trigonal AgLaOSe [P3m1, No. 156] | DFT-PBE | heat of formation: -1.66 eV/atom
tetragonal TiZrSr2O6 [P4/mbm, No. 127] | DFT-r2SCAN (remark: doubtful: it includes the strain energy of another functional's geometry) | heat of formation: -3.54 eV/atom
rhombohedral Cu3PS3 [R3c, No. 161] | DFT-PBEsol | heat of formation: -0.17 eV/atom
rhombohedral Mn2SeTe [R-3m, No. 166] | DFT-PBEsol | heat of formation: -0.13 eV/atom
orthorhombic AgNaKI3 [Pmm2, No. 25] | PBE+D3 | heat of formation: -1.19 eV/atom
Hf3CoPd2Ge3 [Amm2] | SevenNet-0 (machine-learned potential) | heat of formation: -0.77 eV/atom
HfZr3O8 [I-42m] | optB86b-vdW (remark: doubtful: it includes the strain energy of another functional's geometry) | heat of formation: -3.70 eV/atom
beta-indium sesquiselenide | r²SCAN+rVV10 (remark: doubtful: it includes the strain energy of another functional's geometry) | heat of formation: -0.65 eV/atom; vs measured: In2Se3 (phase not stated): formation enthalpy -0.711 eV/atom (298 K)
TaW3Si3Ge [Pmm2] | LAK (remark: doubtful: it includes the strain energy of another functional's geometry) | heat of formation: 0.25 eV/atom
ZrTiN2 [P4/mmm] | DFT-PBEsol | heat of formation: -1.88 eV/atom
Sb2Se3 [Pnnm] | PBE+D3 | heat of formation: -0.20 eV/atom; vs measured: Sb2Se3 (phase not stated): formation enthalpy -133 kJ/mol (298.15 K, derived from enthalpy of mixing at 935 K, liquid mixing calorimetry)
orthorhombic Cr2Cl3I3 [Amm2, No. 38] | DFT-PBE (remark: doubtful: it includes the strain energy of another functional's geometry) | heat of formation: -0.94 eV/atom
paraelectric LiNbO3 [R-3c] | MACE-MPA-0 (machine-learned potential) | heat of formation: -2.61 eV/atom; vs measured: LiNbO3 (rhombohedral, R3c): formation enthalpy -2.782 eV/atom (powder, 298 K, oxide melt solution calorimetry with thermochemical cycle)
rhombohedral TiZrC2 [R-3m, No. 166] | DFT-PBEsol | heat of formation: -0.87 eV/atom
rhombohedral B3Al4NAs6 [R3m, No. 160] | DFT-PBEsol | heat of formation: -0.11 eV/atom
orthorhombic Hf2CSi [Pmm2, No. 25] | PET-MAD-S 1.6 (machine-learned potential) | heat of formation: -0.31 eV/atom